Simulation summary

an estimate of Ce³⁺'s light (r²SCAN+U ΔSCF and a learned potential's force constants) gives Sr2Al2SiO7 (space group P21) an estimated Ce³⁺ Stokes shift of 0.21 eV and an estimated FWHM of each of the two Ce³⁺ emission bands at 300 K of 191 meV. DFT (r2SCAN) predicts that V15Si8O52(AsO4) (space group R3) has a volume per atom of 13.4 Å³ per atom. r²SCAN+U gives Gd2Mo3O12 (space group C2/c) an elongation of the equilibrium crystal shape of 1.33, an ECS flatness of 1.13, an area fraction of the dominant facet family in the Wulff shape of 36 %, a mean surface energy of the equilibrium morphology of 0.56 J/m^2, a formation energy ΔE_f for a 5 nm crystallite of -2.541 eV/atom and a sphericity Ψ of the equilibrium particle shape of 0.91. DFT (r2SCAN) gives a (1 0 1)-oriented surface of ScIrAl (space group Pnma) a vacuum work function of 3.71 eV. r²SCAN+rVV10 gives HgCd3Se4 (space group P-4m2) a magnetic moment per atom of 0.00 Bohr magnetons per atom. derived from a search for surface states (r²SCAN) gives BaTe2O6 (space group Cmcm) a semi-local surface gap normalised to the bulk value, E_g,surf/E_g,bulk of 100 %. hybrid DFT (HSE06) gives Ag2ZnSiTe4 (space group I-42m) a calculated direct band gap of 0.95 eV and a calculated band gap with SOC of 0.71 eV. r²SCAN0 gives Ba8HfZr7O24 (space group Pm-3m) a volume per atom of 14.6 Å³ per atom. DFT (r2SCAN) predicts that the (001) surface of NiIr14 (space group P42/mnm) (no spin) has a surface energy per unit area of 1.56 J/m^2. hybrid DFT (HSE06) gives the neutral tellurium vacancy in Cu2BeSnTe4 (space group I-4) a total magnetic moment change ΔM upon vacancy formation of 0.00 μB. r²SCAN+U+rVV10 predicts that a (1 0 0)-oriented surface of spinel Mg2GeO4 has an ionization potential (IP) of 7.68 eV. DFT (r2SCAN) gives a (2 1 1)-oriented surface of A15 Mo3Al a vacuum work function of 4.26 eV. DFT (r2SCAN) gives a (1 0 3)-oriented surface of ZrPd2Si2 (space group I4/mmm) a vacuum work function of 4.42 eV. r²SCAN+rVV10 gives Hf2Pb (space group I4/mmm) (spin-paired calculation) a shear elastic modulus of 30.1 GPa and a modulus of elasticity in tension of 82.8 GPa. RPBE gives a (1 1 0)-oriented surface of CsCl-type RhGa (slab: large) a RPBE ΔE_ads(*H) of -0.17 eV, a RPBE ΔE_ads(*S) of -0.869 eV and a DFT-RPBE ΔΔE_ads(H − S) of 0.70 eV. DFT (r2SCAN) gives U2Ir (space group C2/m) an incompressibility of 157 GPa.